Simulation summary

* ScHfCoZn [P4mm], spin-unpolarized: DFT (PBEsol) density of states within about 0.4 eV of the Fermi level 0.776 states/eV per atom, energy relative to the ferromagnetic start 3.92 meV per Co atom
* Mg5ZnSTe5 [P3m1]: DFT (PBEsol) volume 30.5 Å³ per atom
* Pd2Au5AgHg [P-1], P-1-ordered, unlike-pair fraction 100%: PET-MAD-S 1.6 (machine-learned potential) shear modulus (Hill average) 25.24 GPa, Young's modulus (Hill average) 70.62 GPa, highest zone-centre vibration of the computed cell 157.2 cm⁻¹, energy relative to the Cm order -0.206 meV/atom, Poisson's ratio (Hill average) 0.399, longitudinal speed of sound in a polycrystal 3.070 km/s
* Na2CrO4 [R-3], ε_biax = -0.5% in the (0001) plane: DFT (r2SCAN) lowest optical phonon at the zone centre (negative if imaginary) 52.46 cm⁻¹, mean electronic relative permittivity 2.566, long-wavelength refractive index (mean over directions) 1.602, birefringence (extraordinary less ordinary index) 0.004 [measured: unstrained Na2CrO4 (Cmcm): refractive index 1.788 (powder, at 589 nm, greatest principal value, grain immersion in white light)]
* Sc4In3N7 [I4/mmm]: DFT-LDA calculated band gap 0.38 eV
* MgPd5Cd2 [I4/mmm]: DFT (PBEsol) lowest optical phonon at the zone centre (negative if imaginary) 108.4 cm⁻¹
* FeIr2Rh [I-4m2]: SevenNet-l3i5 (machine-learned potential) shear modulus (Hill average) 102.4 GPa, Young's modulus (Hill average) 272.0 GPa, elastic constant C11 340.6 GPa, elastic constant C12 264.2 GPa, elastic constant C13 204.0 GPa, elastic constant C33 348.2 GPa
* C8H12 [C2/c], at 2 gigapascals: DFT-LDA (remark: doubtful) mean electron effective mass 1.39 electron masses
* GeSi5 [P3m1], uniaxial strain ε = -1.2% along [11-20]: DFT (r2SCAN) volume 20.3 Å³ per atom
* Co4Fe3Ni [P-4m2], at 12 gigapascals: DFT (PBEsol) volume 10.2 Å³ per atom
* In2AlGaSe6 [R3m], -0.75% uniaxial strain along [11-20]: rev-vdW-DF2 mean electron effective mass 0.10 electron masses
* ZnIr2Ge [Fm-3m]: RPA@PBEsol (remark: doubtful: it includes the strain energy of another functional's geometry) formation energy -0.18 eV per atom